Simulation summary

| compound | symmetry | case | method | remark | result | experimental value |
|---|---|---|---|---|---|---|
| SrMoF6 | P312 | - | r2SCAN | doubtful: two programs disagree under PBEsol | minimum optical phonon frequency ω_min at the Γ point (imaginary modes negative) -50.87 cm⁻¹ | - |
| Cu2SiO4 | I-42d, No. 122 | under biaxial strain of -0.8% in the (001) plane | r2SCAN | - | cell volume per atom 11 Å^3/atom | - |
| VSeCl | P2_1/m, No. 11 | - | LDA | doubtful: the result may owe much to the strain of another method's geometry | DOS near EF (about ±0.4 eV) 0.635 states/eV per atom; spin polarization near the Fermi level -6.07 %; maximum site-projected spin moment 0.202 μ_B | - |
| NaH3N3C3O3Cl | R3m | -2.25% biaxial strain in the (0001) plane | r2SCAN+D4 | - | minimum optical phonon frequency ω_min at the Γ point (imaginary modes negative) 19.19 cm⁻¹; average electronic part of the relative permittivity 2.344; zero-frequency electronic refractive index (directional average) 1.531; birefringence (ne − no) -0.239 | - |
| CdSe | P3121 | - | SOGGA | - | theoretical Eg 0.4 eV | CdSe (phase not stated): band gap = 1.7 eV (bulk macrocrystals) |
| Ti4AlC2S | P-6m2, No. 187 | - | PBEsol | - | bulk resistivity at room temperature 18 μΩ cm | - |
| PtCu3 | Pmmm | - | r2SCAN | - | transverse acoustic velocity vT in polycrystalline form 2.170 km/s; Debye temperature derived from elastic moduli 312.6 K | - |
| scandium telluride Sc2Te | P6_3/mmc, No. 194 | - | r2SCAN+rVV10 | - | theoretical Eg 0.0 eV | - |
| sodium copper zirconium oxide Na2Cu2ZrO4 | C2/m, No. 12 | - | r2SCAN | - | cell volume per atom 13 Å^3/atom | - |
| Ti-Zn-Al compound TiZnAl | P-6m2, No. 187 | - | PBEsol | - | theoretical Eg 0.0 eV | - |
| CdLu3N | Pm-3m | - | TM | - | cell volume per atom 20 Å^3/atom | - |
| Sc-Cu-Au-Sn compound ScCu3AuSn | R3m, No. 160 | - | GAM | doubtful: it relaxed to a cell whose proportions differ from the given one's by over 8% | cell volume per atom 17 Å^3/atom | - |
| niobium ruthenium arsenide NbRuAs | F-43m, No. 216 | - | LDA | - | cell volume per atom 17 Å^3/atom | - |
| SrAg2SiS3Se | P1, No. 1 | - | HSE06 | without LO-TO splitting | ω_max(Γ) 522 cm⁻¹ | - |
| tungsten tantalum silicide W3TaSi8 | P4/mmm, No. 123 | - | PBEsol | without LO-TO splitting | ω_max(Γ) 443 cm⁻¹ | - |
| A15 Mo3Ga | Pm-3n | - | HSE06 | doubtful: it includes the strain energy of another functional's geometry | E_f -0.2 eV per atom | formation enthalpy = -66.4 kJ/mol (powder, high-temperature direct synthesis calorimetry) |
| 2H-molybdenum ditelluride | P6_3/mmc, No. 194 | under uniaxial strain of -0.5% in the [0001] direction | DD-r2SCANH | - | theoretical smallest direct gap 1.330 eV | MoTe2 (P63/mmc): smallest direct gap = 1.06 eV (roughly, as the A exciton's energy, at an unstated temperature, by spectroscopic ellipsometry, on exfoliated multilayer flakes) |
| MoN2F4 | P-1, No. 2 | +1.6% strain along [100], no Poisson relaxation | r2SCAN+rVV10 | - | magnetic moment per atom 0.3 μB per atom | - |
| Ga5PBi3Sb | Imm2, No. 44 | - | r2SCAN | - | E_f -0.1 eV per atom | - |
| scandium chromium sulfide Sc2CrS4 | C2/m, No. 12 | - | PET-OMat-S (machine-learned potential) | - | cell volume per atom 20 Å^3/atom | - |
| TiOs2Pb | Fm-3m | - | LDA | without LO-TO splitting | ω_max(Γ) 193 cm⁻¹ | - |
| calcium lutetium sulfide CaLuS2 | R-3m, No. 166 | - | r2SCAN | - | bulk resistivity × MFP, basal plane 14.56 10⁻¹⁶ Ω m²; c-axis resistivity scaling figure of merit (ρ0λ) 21.32 10⁻¹⁶ Ω m² | - |
| ordered Cd0.5Hg0.5Te | Pmn2_1, No. 31 | - | HISS+SOC | - | theoretical Eg 0.6 eV | - |
| Nb4InC2S | P-6m2, No. 187 | - | PBEsol | - | compression modulus 189 GPa | - |
| V2AlC MAX phase | P63/mmc | -0.5% biaxial strain in the (11-20) plane | LDA | - | cell volume per atom 11 Å^3/atom | - |
| GaAl4BAs6 | Cm, No. 8 | at the lattice parameters of GaAl4BP6 | r2SCAN | doubtful | static dielectric constant κ 10 | - |
| SbN9 | R-3, No. 148 | at 8 gigapascals | evGW@r2SCAN | - | theoretical Eg 3.9 eV | - |
| Ag4Cd2InGa | Cmmm | - | r2SCAN | - | E_f 0.0 eV per atom | - |
| Sc2Rh4CuPtB2 | I4/mmm, No. 139 | - | LDA | - | E_f -0.7 eV per atom | - |
| ordered Rb0.5Cs0.25K0.25AgS | C2/m, No. 12 | under biaxial strain of +2% in the (100) plane | CHGNet 0.3.0 (machine-learned potential) | without LO-TO splitting | ω_max(Γ) 191 cm⁻¹ | - |
| Au2PSe4 | I-42m, No. 121 | - | LDA | - | DOS near EF (about ±0.2 eV) 0.719 states/eV per atom | - |
| Ta-W-Mo compound TaW2Mo | Imm2, No. 44 | - | MACE-MPA-0 (machine-learned potential) | - | E_f -0.1 eV per atom | - |